Calculated properties

Calculations on As₃Ga₂In₂Sb (#160) with DFT-PBE yield a formation energy of -0.19 eV per atom. With DFT-PBE, we obtain for Ge₂MoSi₂Zr (#38) a formation energy of -0.27 eV per atom. Calculations on Ge₄SSeTe₂ (#6) with rev-vdW-DF2 yield a formation energy of -0.16 eV per atom. Calculations on CrMoN₄W₂ (#187) (2 + 2 superlattice) with DFT-PBEsol yield a formation energy of -0.58 eV per atom. Calculations on half-Heusler GeNiTi (#216) with DFT-PBE yield a formation energy of -0.64 eV per atom. Calculations on AlGaLa₂O₆ (#123) (1 + 1 superlattice) with PBE+D3(BJ) (remark: doubtful: it includes the strain energy of another functional's geometry) yield a formation energy of -3.00 eV per atom. When Br3CdCs (P63/mmc) is measured, the formation enthalpy is -743 kJ/mol (powder, 298.1 K, solution calorimetry). With DFT-r2SCAN, we obtain for cubic perovskite Br₃CdCs a formation energy of -1.58 eV per atom. Calculations on Co₂Ge₃Ni₂Si (#1) (2 + 2 superlattice) with PET-OMat-S (machine-learned potential) yield a formation energy of -0.32 eV per atom. Calculations on AgCo₂Pd (#187) (2 + 2 superlattice) with DFT-PBE yield a formation energy of 0.27 eV per atom. Calculations on AlBN2 (P3m1) with PET-MAD-S 1.6 (machine-learned potential) yield a formation energy of -1.11 eV per atom. With DFT-PBE, we obtain for BaMo₂O₆Sr (#123) (remark: doubtful: it includes the strain energy of another functional's geometry) a formation energy of -2.37 eV per atom. Calculations on CoGeLa₂MnSi (#6) (2 + 2 superlattice) with SevenNet-l3i5 (machine-learned potential) yield a formation energy of -0.59 eV per atom. With DFT-r2SCAN, we obtain for As₂BiCo₂Pd₂Sb (#25) (2 + 2 superlattice) a formation energy of -0.12 eV per atom. In experiments on Cu2S4SnZn (I-4), the formation enthalpy is -468 kJ/mol (at 298 K, by reaction calorimetry from simple sulphides). Calculations on kesterite-type Cu₂S₄SnZn with PW91 yield a formation energy of -0.53 eV per atom. Experiment gives ZnSnAs2 (I-42d) a formation enthalpy of -58.6 kJ/mol. With PET-MAD-S 1.6 (machine-learned potential), we obtain for chalcopyrite ZnSnAs2 (I-42d) a formation energy of -0.26 eV per atom. Calculations on CoCu (#123) (1 + 1 superlattice) with DFT-r2SCAN (remark: doubtful: it includes the strain energy of another functional's geometry) yield a formation energy of 0.13 eV per atom. Calculations on Ga₂LaPd₂ (#129) with rVV10 (remark: doubtful: it includes the strain energy of another functional's geometry) yield a formation energy of -0.78 eV per atom. Calculations on FeMnPb₄Se₄Te₂ (#156) (1 + 1 superlattice) with PET-OMat-S (machine-learned potential) yield a formation energy of -0.32 eV per atom. Calculations on C₄HfNb₂Ta (#187) (1 + 1 superlattice) with DFT-PBEsol (remark: doubtful: it includes the strain energy of another functional's geometry) yield a formation energy of -0.54 eV per atom. Calculations on Pb₂S₂SeSn₂Te (#6) (2 + 2 superlattice) with DFT-PBEsol yield a formation energy of -0.40 eV per atom. Calculations on NbO₄Y (#119) with SevenNet-0 (machine-learned potential) yield a formation energy of -3.03 eV per atom. With SevenNet-l3i5 (machine-learned potential), we obtain for GaO₃Sc (#161) a formation energy of -2.65 eV per atom. With DFT-PBEsol, we obtain for NiV₃ (#223) a formation energy of -0.17 eV per atom. Measurements on ISSb (phase not stated) find a formation enthalpy of -25.4 kcal/mol (vapour pressure measurement). Calculations on paraelectric ISSb with vdW-DF-cx yield a formation energy of -0.75 eV per atom.